Crystal	Space group	Case	Method	Result	measured
AlTi4N3 MAX phase	-	(10-10) biaxial strain, ε = +3%	optPBE-vdW	cell volume per atom 12.0 Å^3/atom	unstrained AlTi4N3 (P63/mmc): volume = 11.33 Å³/atom (diffraction)
RhRbCs3O4	Cm, #8	+3.6% [010]/[100] shear strain	mBEEF	maximum local spin moment 1.622 μB	-